## Fe3CuN (Pm-3m)
r²SCAN results
volume per atom: 11 A^3/atom

## GaFeCa<sub>2</sub>O<sub>5</sub> (Ima2)
r2SCAN+U results
volume per atom: 12 A^3/atom
lab value: GaFeCa2O5 (Pnma): volume = 12.31 Å³/atom (diffraction)